Calculated properties

Within LDA, monoclinic ClILiNa (Cc, no. 9) (remark: doubtful: it includes the strain energy of another functional's geometry) is found to have an E_mix (ref. Li2ClI and Na2ClI, both I-42d) of -5.488 meV per atom.
rhombohedral GeMg2S6Sn (R3, no. 146) was studied in r²SCAN, where its volume per atom equals 20.1 Å³/atom.
Within DSH, orthorhombic AlN2Sc (Pmc2_1, no. 26) is found to have a calculated bandgap of 3.51 eV.
Within r²SCAN, tetragonal AgCu2SbTe4 (I-42m, no. 121) (under an applied pressure of 4 GPa) is found to have a lowest ω_opt(Γ) (< 0 if imaginary) of 28.15 cm^-1.
Within HSE06, monoclinic Rb2SScSe3Y (Pm, no. 6) is found to have a mass per unit volume of 4.203 g/cm^3, a mean nearest-neighbour distance of 2.883 angstrom, a lattice parameter along the a axis of 7.071 angstrom, a lattice parameter b of 4.085 angstrom, a c of 8.207 angstrom and an angle between the a and c axes of the conventional cell of 107.0 °.
Co3PdC (Pm-3m) was studied in HSE06, where its calculated bandgap equals 0.00 eV.
Within r²SCAN, orthorhombic Nb3Ni2Ta (Amm2, no. 38) is found to have a mean nearest-neighbour (NN) distance of niobium for a coordination number of 12 of 2.845 angstrom.
trigonal BiTl4 (P-3m1, no. 164) was studied in r²SCAN, where its electronic DOS in a window of about ±0.2 eV centered on the Fermi energy equals 0.469 states/eV per atom.
Ni2Zn2Ge (P-3m1) was studied in r2SCAN-L, where its heat of formation equals -0.21 eV/atom.
trigonal BiFTe (P3m1, no. 156) was studied in rVV10 (remark: doubtful), where its average electron effective mass equals 0.17 m_0.
tetragonal Ta2W3Zr (P4/mmm, no. 123) was studied in HSE03, where its calculated bandgap equals 0.00 eV.
Within PBEsol+D3(BJ), trigonal Al2Ca2Se5 (P-3m1, no. 164) (remark: without LO-TO splitting) is found to have a highest-frequency Γ mode without LO–TO splitting of 474 cm^-1.
Within GGA-PBEsol, tetragonal Ga2S2Te (I4_1md, no. 109) is found to have a Tr(κL)/3 at 300 K of 2.937 W m-1 K-1, a lattice thermal conductivity perpendicular to the c axis at 300 K of 2.899 W m-1 K-1 and an average lattice thermal conductivity of the isotopically pure crystal at 300 K of 2.972 W m-1 K-1.
rhombohedral CuNiYZn (R3m, no. 160) was studied in r2SCAN+rVV10, where its calculated bandgap equals 0.00 eV.
orthorhombic cesium lead bromide (-0.8% strain applied along the [001] axis) was studied in HISS, where its calculated direct band gap equals 4.146 eV.
monoclinic Ca5NbO6 (C2/m, no. 12) was studied in GGA-PBEsol, where its d_min(Ca–first shell) equals 2.325 angstrom and its maximum distance from Ca to its first-shell neighbors equals 2.441 angstrom.
Within GGA-PBEsol, tetragonal Se4Tl2Zn (I-4, no. 82) is found to have a volume per atom of 27.2 Å³/atom.
Within r²SCAN, rhombohedral Al3Ga2PSb4 (R3m, no. 160) is found to have a volume per atom of 27.3 Å³/atom.
monoclinic MgPb2Se4Sn (P2/m, no. 10) was studied in LC-ωPBE, where its calculated bandgap equals 3.76 eV.
tetragonal Cl5FFr2GaNa (I4mm, no. 107) (+5.4% shear deformation between [110] and [001]) was studied in r²SCAN (remark: without LO-TO splitting), where its highest-frequency Γ mode without LO–TO splitting equals 452 cm^-1.
When unstrained SnO2 (P42/mnm) is measured, the band gap is 3.6 eV (300 K, optical). Within HSE06, rutile SnO2 (P42/mnm) (+2% biaxial strain in the (100) plane) is found to have a calculated direct band gap of 2.560 eV.
Within HSE06, tetragonal AgAs2Ga3Se2 (P-4m2, no. 115) (ε_biax = -1.2% in the (110) plane) is found to have a lowest ω_opt(Γ) (< 0 if imaginary) of 35.15 cm^-1.
Within HSE06, monoclinic Ge3Pb (C2/m, no. 12) is found to have an electronic DOS in a window of about ±0.4 eV centered on the Fermi energy of 0.088 states/eV per atom.
tetragonal AsB2P (I-42d, no. 122) (-4.5% strain applied along the [110] axis) was studied in GGA-PBEsol (remark: without LO-TO splitting), where its highest-frequency Γ mode without LO–TO splitting equals 823 cm^-1.